YSc₃Cu₄ (P4/mmm), neutral Sc monovacancy (site 2 of 3), 32 atoms per supercell | r2SCAN | near-Fermi-level density of states (DOS, window half-width ≈ 0.4 eV) 0.698 states/eV per atom
CaZrV₂O₈ (I-4m2), W atom occupying a vanadium lattice site (site 1 of 2), 1/6 substitution | vdW-DF3-opt2 | calculated widest DOS gap near the Fermi level EF 2.592 eV | calculated energy separation between the highest filled and lowest empty states 0.000 eV
Ca3LaSn12 (P4/mmm), neutral La-on-Ca antisite (site 1 of 2), 32-atom cell | r2SCAN | near-Fermi-level density of states (DOS, window half-width ≈ 0.4 eV) 0.441 states/eV per atom
CsRbNbVN₄ (F-43m) | HSE06 | average volume per atom 19 Å^3/atom
TlCdCl₃ (Imma), Se atom occupying a Cl lattice site (site 2 of 2), 1/18 substitution | HSE06 | a-axis length 7.330 Å | cell parameter along the b axis 10.33 Å | unit-cell edge length c 7.437 Å | average distance from the impurity site to the 2 nearest atoms 2.697 Å | volumetric strain based on volume per atom 0.887 %
YAuBi₂ (P4/nmm) | PET-OMat-S (machine-learned potential) | Hill shear modulus 15.56 GPa | Hill-averaged Young's modulus 43.01 GPa | elastic stiffness c11 81.63 GPa | elastic stiffness c12 46.11 GPa | elastic stiffness c13 53.90 GPa | elastic stiffness c33 78.35 GPa
Mg5Pd2Cu (Pbam), Ca substituting for Mg (13-fold site), 1 in 20 | SG4 (remark: doubtful: it includes the strain energy of another functional's geometry) | substitution energy 0.5 eV
Sc₂HfIr₃ (P4/mmm), (101) slab, 11.9 Å slab | r2SCAN | WF 3.6 eV
ScCo₂ (P6₃/mmc), (10-10) slab, 8.2 Å slab | PBEsol | total magnetic moment per atom 0.6 μ_B/atom
Zr3PtNi2Zn3 (P31m), neutral Zr vacancy, 27-atom cell, from the pure elements | r2SCAN | ΔEf 2.5 eV
AgCuIn₄ (Fmmm), neutral Cu monovacancy, 24 atoms per supercell | PBEsol | near-Fermi-level density of states (DOS, window half-width ≈ 0.4 eV) 0.386 states/eV per atom
Co₃Ni₂Ag₃ (Cmmm) | PBEsol | Hill shear modulus 65.59 GPa | Hill-averaged Young's modulus 174.9 GPa | max. Γ phonon freq. (computed cell) 260.7 cm⁻¹ | νH 0.333 | polycrystalline longitudinal sound velocity 5.114 km s⁻¹ | polycrystalline shear wave velocity 2.558 km s⁻¹
Ta₂V₃Ni (R-3m), neutral Ta monovacancy, relative to the pure elements, supercell of 24 atoms | r2SCAN | ΔEf 4.4 eV
VNi₂Ga (P6₃/mmc), neutral N interstitial defect, relative to the pure elements, supercell of 32 atoms | PBEsol | ΔEf -0.6 eV
AgInTeSe (I2₁2₁2₁) | LDA | bulk modulus 56 GPa
MgCu2SiSe4 (I-42m), (100) surface, 8.5 Å film | GAM (remark: doubtful: the cells may differ in a second way, such as a distortion that only some of them made, so their differences needn't come from the stated change) | calculated Eg 0.8 eV
ScCuGa₂ (Cmcm) | MS0 | near-Fermi-level density of states (DOS, window half-width ≈ 0.4 eV) 0.381 states/eV per atom
Pd₃InSn₂ (Cmcm), (100) slab, 12.2 Å slab | r2SCAN | WF 4.5 eV
TeO₃ (R-3c) | MS-B86bl | calculated widest DOS gap near the Fermi level EF 1.447 eV | calculated energy separation between the highest filled and lowest empty states 1.447 eV [lab value: band gap 3.25 eV (VF3-type rhombohedral (phase I, beta-TeO3), powder)]
Mg₃La₃Cu₃As₅P (P31m) | r2SCAN | calculated Eg 0.7 eV
alpha-Sn (Fd-3m), Al substituting for Sn, 12.5% Al | r2SCAN | near-Fermi-level density of states (DOS, window half-width ≈ 0.4 eV) 0.372 states/eV per atom
LuPO₄ (I4₁/a), (001) slab, 11.0 Å slab | HLE16 | conduction band minimum below the vacuum level 2.9 eV
W₇Mo₅ (C2/m) | HSE12s | calculated Eg 0.0 eV
ZrAg₄, (110)-cut slab, t_film ≈ 14 Å, surface ∥ parent {210}_cubic | PBEsol | near-Fermi-level density of states (DOS, window half-width ≈ 0.2 eV) 0.415 states/eV per atom